Calculated properties

MoWC₂ (11-20) surface (P-6m2, No. 187), 8.7 Å thick layer
functional: BLYP
workfunction: 3.9 eV

rhombohedral graphite (carbon) (R-3m, No. 166), 2D sheet, number of layers: 2
functional: PBE
remark: doubtful
workfunction: 4.3 eV
expt.: C (graphene): work function = 4.79 eV (quasi-free-standing monolayer on SiC, hydrogen-intercalated)

WGe2 (I4/mmm), (110) surface, 9.4 Å film
functional: PBE
workfunction: 4.4 eV

Al₃Ag₂ (001) surface (C2/m, No. 12), 15.0 Å thick layer
functional: RPBE
workfunction: 4.0 eV

NiCdO₂ (11-20) surface (P3m1, No. 156), 8.1 Å thick layer
functional: PBE
workfunction: 4.1 eV

Bi (elemental bismuth), thin film exposing the (11-20) face, ~14 Å thick, outermost Bi replaced by As
functional: PBEsol
workfunction: 4.5 eV

In2Sn (C2/m), (010) surface, 6.7 Å film
functional: PBEsol
workfunction: 4.1 eV

RhAl3 (P-6m2), (11-20) surface, 5.8 Å film
functional: PBEsol
workfunction: 4.2 eV

NbTiSi₂ (010) surface (Immm, No. 71), 6.8 Å thick layer
functional: PBE
workfunction: 3.8 eV

Cu2Sb, (001) film, about 12 Å thick, with As for the outermost Sb
functional: rev-vdW-DF2
workfunction: 4.7 eV

hexagonal close-packed lutecium (0001) surface, 10.9 Å thick layer
functional: PBE
workfunction: 3.4 eV
expt.: Lu (P63/mmc): work function = 3.3 eV (experimental value quoted from Michaelson's 1977 compilation)

NiPtFe₂ (110) surface (Pmmm, No. 47), 8.6 Å thick layer
functional: PBE
workfunction: 5.0 eV

MoWSi₄ (100) surface (Cmmm, No. 65), 9.1 Å thick layer
functional: PBE
workfunction: 4.3 eV

AgP₂BiS₆, Si on the P site (Si_P) (site 1 of 2) in a sheet, on 1 of 6 sublattice sites
functional: r2SCAN
workfunction: 6.3 eV

Ni₃Pd₂ (001) surface (Immm, No. 71), 13.5 Å thick layer
functional: PBE
workfunction: 4.6 eV

L10 PdPt (101) surface, 13.5 Å thick layer
functional: PBEsol
workfunction: 5.6 eV